First-principles data

Within SevenNet-l3i5+D3(BJ) (machine-learned potential), ordered Hf0.5Zr0.5SnS3Se [P3m1] (2 + 2 superlattice) is found to have a formation enthalpy of -1.0 eV per atom.

In experiments on Os (P63/mmc), the volume is 13.98 Å³/atom (diffraction). Os [P63/mmc] was studied in PBEsol, where its volume equals 14 A^3/atom.

ordered BeI0.25Br1.5Cl0.25 [Pm] (2 + 2 superlattice) was studied in HSE06@PBE, where its theoretical E_gap equals 6.0 eV.

Mo6IrPt [Pm-3] (1 + 1 superlattice) was studied in PBE, where its formation enthalpy equals -0.1 eV per atom.

ZrWSn2Se8 [C2/m] was studied in PET-OMat-S (machine-learned potential), where its formation enthalpy equals -0.5 eV per atom.

Within RPBE, a 2D form of ordered PtS0.5Te0.5 (remark: doubtful) is found to have a vacuum work function of 4.4 eV.

Within vdW-DF-C09, WVSe2Te2 [P3m1] is found to have a DOS within ~0.4 eV of EF of 0.339 states/eV per atom, a spin polarisation of the electronic states near the Fermi level of -24.64 % and a maximum spin magnetic moment on a single atom of 0.880 Bohr magnetons.

Ag2CuSn [Pm] was studied in r2SCAN (remark: doubtful: it includes the strain energy of another functional's geometry), where its formation enthalpy equals 0.1 eV per atom.

BiTeF [P63mc] was studied in r2SCAN (remark: doubtful), where its CBM effective mass equals 0.30 m0.

Within PBEsol, Mg6O4SeS [P-3m1] (1 + 1 superlattice) is found to have a theoretical density of 3.609 g/cc, an average nearest-neighbour interatomic distance of 2.260 Å, an a-axis lattice constant of 3.243 Å, a c-axis length of 16.20 Å, an average nearest-neighbor distance around S (CN = 6) of 2.460 Å and an average nearest-neighbor distance around Se (CN = 6) of 2.584 Å.

LiTaS3 [R3c] was studied in PET-OMat-S (machine-learned potential), where its volume equals 19 A^3/atom.

Cu2ScGaO4 [P-3m1] (1 + 1 superlattice) was studied in MACE-MPA-0 (machine-learned potential), where its formation enthalpy equals -2.0 eV per atom.

Within PBEsol, NaAgCl2 [Pmmn] (2 + 2 superlattice) is found to have an average nearest-neighbor distance around Ag (CN = 6) of 2.736 Å.

ordered NiGe0.5Si0.5 [Pmm2] was studied in PET-OMat-S (machine-learned potential), where its formation enthalpy equals -0.3 eV per atom.

In the lab, GaN (P63mc) shows a volume of 11.52 Å³/atom (diffraction). Within PBEsol, GaN [P63/mmc] (remark: doubtful: it relaxed to a cell whose proportions differ from the given one's by over 8%) is found to have a volume of 11 A^3/atom.

Within PBE0, Ge4SSe2Te [Pm] is found to have a theoretical E_gap of 1.8 eV.

Within PBE+D3(BJ), a sheet of InTe (two layers, parallel, Te over In) is found to have an a-axis lattice constant of 4.299 Å, an average nearest-neighbour interatomic distance of 2.815 Å, a vertical distance between the top and bottom atoms of 14.29 Å and a distance between the centres of the two layers of 8.704 Å.

Within PBE, Na6ZnAlSn [Cm] (1 + 1 superlattice) is found to have a DOS within ~0.4 eV of EF of 0.354 states/eV per atom.

Within PBEsol, Mo2P2O [R-3m] is found to have a DOS within ~0.4 eV of EF of 0.600 states/eV per atom.

CoNiSi2Ge2 [P4mm] (1 + 1 superlattice) was studied in PBEsol, where its theoretical density equals 6.413 g/cc, its average nearest-neighbour interatomic distance equals 2.352 Å, its a-axis lattice constant equals 3.886 Å, its c-axis length equals 5.471 Å, its average nearest-neighbor distance around Si (CN = 10) equals 2.575 Å and its average nearest-neighbor distance around Ge (CN = 10) equals 2.619 Å.

ordered SnTe0.25S0.25Se0.5 [P4/mmm] (1 + 1 superlattice) was studied in PBEsol (remark: doubtful: differences from other cells or methods may come from unequal k-meshes, smearings or other settings), where its volume equals 28 A^3/atom.

Within PET-OMat-S (machine-learned potential), SrCaN [P2/m] (1 + 1 superlattice) is found to have a formation enthalpy of -0.7 eV per atom.

As measured, TiN (Fm-3m) has a volume of 9.49 Å³/atom (diffraction). Within MACE-MPA-0 (machine-learned potential), TiN is found to have a volume of 10 A^3/atom.

CsKSn2P2 [P3m1] (2 + 2 superlattice) was studied in LDA, where its CBM effective mass equals 0.15 m0.

FeCoPdNi [Pmmm] was studied in PET-OMat-S (machine-learned potential), where its formation enthalpy equals 0.0 eV per atom.

AlGaSb2 [P3m1] (2 + 2 superlattice) was studied in r2SCAN, where its theoretical density equals 4.837 g/cc, its average nearest-neighbour interatomic distance equals 2.664 Å, its a-axis lattice constant equals 4.341 Å, its c-axis length equals 14.32 Å, its average nearest-neighbor distance around Ga (CN = 4) equals 2.663 Å and its average nearest-neighbor distance around Al (CN = 4) equals 2.671 Å.

ordered Ta0.5Nb0.5Ga3 [Cmmm] (1 + 1 superlattice) was studied in PBE, where its theoretical density equals 8.943 g/cc, its average nearest-neighbour interatomic distance equals 2.706 Å, its a-axis lattice constant equals 5.413 Å, its unit-cell edge length b equals 8.773 Å, its c-axis length equals 5.413 Å and its average nearest-neighbor distance around Nb (CN = 12) equals 2.843 Å.

Within PBEsol, CoNiSi4 [P4/mmm] (1 + 1 superlattice) is found to have a DOS within ~0.4 eV of EF of 0.186 states/eV per atom.

Within PBE+D3, a 2D form of GaS is found to have an ionisation energy of 6.3 eV.

NiVPt [P4/nmm] (1 + 1 superlattice) was studied in RPBE (remark: doubtful: it includes the strain energy of another functional's geometry), where its formation enthalpy equals 0.2 eV per atom.

Within PBE, TaAgS2 [P63mc] is found to have a formation enthalpy of -0.7 eV per atom.

Within PET-OMAD-S (machine-learned potential), ordered ZrTa0.5Nb0.5N2 [Cm] (1 + 1 superlattice) is found to have a Debye temperature ΘD from the average sound velocity of 585.4 K.